{"compound": "SrVSn₂Si₂", "space_group": "Amm2", "method": "PBEsol", "V/N [A^3/atom]": 22.3}
{"compound": "FePt₂Ni₄", "space_group": "R3̄m", "system": "-2.4% biaxial strain in the (0001) plane", "method": "PBE", "V/N [A^3/atom]": 12.4}
{"compound": "AgNS₃", "space_group": "R3c", "method": "PBE", "V/N [A^3/atom]": 19.0}
{"compound": "monoclinic tungsten trioxide", "space_group": "P2₁/c", "system": "+2% uniaxial strain along [100]", "method": "PET-OMAD-S (machine-learned potential)", "V/N [A^3/atom]": 13.8, "experiment": "unstrained WO3 (P21/c): volume 13.22 Å³/atom (diffraction)"}
{"compound": "FeCo₃Ni₃Ge", "space_group": "P4mm", "system": "-2.4% uniaxial strain along [100]", "method": "PBEsol", "V/N [A^3/atom]": 10.7}
{"compound": "IrPtSi₂", "space_group": "Pmn2₁", "method": "r2SCAN", "V/N [A^3/atom]": 14.6}
{"compound": "SnSi5Ge6", "space_group": "Pm", "system": "+0.8% uniaxial strain along [100]", "method": "PBE", "V/N [A^3/atom]": 23.2}
{"compound": "GeSc₂Se₂Te₂", "space_group": "Imm2", "method": "PET-OMAD-S (machine-learned potential)", "V/N [A^3/atom]": 25.4}
{"compound": "Sr2TaSnO6", "space_group": "P4/mmm", "method": "LDA", "V/N [A^3/atom]": 13.2}
{"compound": "Cr2AgTe4", "space_group": "Fd-3m", "method": "PET-OMat-S (machine-learned potential)", "V/N [A^3/atom]": 27.2, "experiment": "volume 26.25 Å³/atom (diffraction)"}
{"compound": "Ga2PAs", "space_group": "P3m1", "system": "P3m1 order with 17% unlike pairs", "method": "PET-MAD-S 1.6 (machine-learned potential)", "V/N [A^3/atom]": 21.5}
{"compound": "Heusler LaCu₂In", "system": "-1.5% uniaxial strain along [111]", "method": "WC", "V/N [A^3/atom]": 19.2, "experiment": "unstrained LaCu2In (Fm-3m): volume 20.04 Å³/atom (diffraction)"}
{"compound": "Sr₄Bi₂PN", "space_group": "Amm2", "method": "PBEsol", "V/N [A^3/atom]": 30.0}
{"compound": "TiTaNbCo₉", "space_group": "P4mm", "method": "MACE-MPA-0 (machine-learned potential)", "V/N [A^3/atom]": 12.0}
{"compound": "Zr₂Ge₂TeO", "space_group": "P4mm", "method": "MACE-MPA-0 (machine-learned potential)", "V/N [A^3/atom]": 18.7}
{"compound": "CSi₇", "space_group": "P3m1", "method": "PBEsol", "V/N [A^3/atom]": 17.4}